Calculated properties

Crystal, Space group, System, experiment, Method, Average volume per atom [A^3/atom]
tetragonal AuCsI3, -, -, "volume 41.49 Å³/atom (297 K, diffraction)", PET-OMat-S (machine-learned potential), 45.2
Fe2Mn, #12, +0.75% (001) biaxial strain, -, PBEsol, 10.5